Computed values

HSE06 run on MgMo3S4 (P-1) finished: calculated E_g (direct) = 2.01 eV, calculated band-gap energy (incl. SOC) = 1.89 eV
HSE06 run on Sr2Zn2As3 (C2/m) finished: calculated E_g (direct) = 0.71 eV, calculated band-gap energy (incl. SOC) = 0.65 eV
HSEsol run on B3 AlP finished: calculated E_g (direct) = 4.19 eV, mass density = 2.37 g/cm^3, ΔE vs. competing phases = -523 meV per atom [experiment: smallest direct gap 3.62 eV (zincblende, 298 K), density 2.4 g/cm³ (cubic, 300 K)]
HSE06 run on CrVO4-type InPO₄, no spin finished: calculated E_g (direct) = 4.76 eV, mass density = 4.73 g/cm^3 [experiment: InPO4 (Cmcm): density 4.9 g/cm³]
HSE06 run on Rb₄CdP₂ (R-3m) finished: calculated E_g (direct) = 1.51 eV, calculated band-gap energy (incl. SOC) = 1.33 eV
HSE06 run on PbSnO4 (P2/c) finished: calculated E_g (direct) = 1.38 eV, calculated band-gap energy (incl. SOC) = 1.40 eV
HSE06 run on CdP2 (Pna21) finished: calculated E_g (direct) = 2.42 eV, calculated band-gap energy (incl. SOC) = 2.11 eV [experiment: CdP2 (P43212): band gap 2.02 eV (single crystal, 293 K); CdP2 (phase not stated): band gap 1.93 eV (approximate)]
r²SCAN+U+rVV10 run on Sc7V9O24 (P1) finished: calculated E_g (direct) = 1.04 eV
HSE06 run on LiH5C3O4 (P21/c) finished: calculated E_g (direct) = 6.90 eV
HSE06 run on Y₂ZrO₅ (Pnma) finished: calculated E_g (direct) = 5.49 eV, calculated band-gap energy (incl. SOC) = 5.49 eV
HSE06 run on Ca₂GeO₄ (Pnma) finished: calculated E_g (direct) = 5.60 eV, calculated band-gap energy (incl. SOC) = 5.50 eV
HSE06+D3 run on Bi₃In₅Se₁₂ (Ia-3d) finished: calculated E_g (direct) = 2.05 eV, calculated band-gap energy (incl. SOC) = 1.54 eV, mass density = 6.64 g/cm^3, ΔE vs. competing phases = 84 meV per atom
HSE06 run on MgZnSn2As4 (I-4) finished: calculated E_g (direct) = 0.98 eV, calculated band-gap energy (incl. SOC) = 0.87 eV
HSE06 run on NaNd(SeO₄)₂ (P-1) (remark: 4f levels left out) finished: calculated E_g (direct) = 5.85 eV
HSE06 run on CdAlCl4 (P-1) finished: calculated E_g (direct) = 4.14 eV
HSE06 run on Sr3MoO6 (R-3) finished: calculated E_g (direct) = 4.01 eV, calculated band-gap energy (incl. SOC) = 4.01 eV, mass density = 4.77 g/cm^3, ΔE vs. competing phases = 7 meV per atom